Computed values

Task: estimate the the RPA on the bulk modulus (on r2SCAN's orbitals) result for CuIn3P2S2 (No. 115).
Answer: B0 (RPA) 79 GPa

Task: estimate the the RPA on the bulk modulus (on r2SCAN's orbitals) result for HfSc (No. 187).
Answer: B0 (RPA) 85.1 GPa

Task: estimate the the RPA on the bulk modulus (on r2SCAN's orbitals) result for ZnSeO4 (F-43m).
Answer: B0 (RPA) 68.2 GPa

Q: What does the RPA on the bulk modulus (on r2SCAN's orbitals) give for Os3Ta (No. 221)?
A: The B0 (RPA) is 356 GPa.

Q: What does the RPA on the bulk modulus (on r2SCAN's orbitals) give for Pt3Ta (No. 59)?
A: The B0 (RPA) is 292 GPa.

Task: estimate the the RPA on the bulk modulus (on r2SCAN's orbitals) result for Nb2Se2Te (No. 11).
Answer: B0 (RPA) 79 GPa

Q: What does the RPA on the bulk modulus (on r2SCAN's orbitals) give for chalcopyrite magnesium germanium phosphide?
A: The B0 (RPA) is 74.9 GPa.

Q: What does the RPA on the bulk modulus (on r2SCAN's orbitals) give for orthorhombic magnesium silicon nitride (No. 33)?
A: The B0 (RPA) is 185 GPa.
In experiments on it, the bulk modulus is 184 GPa (powder).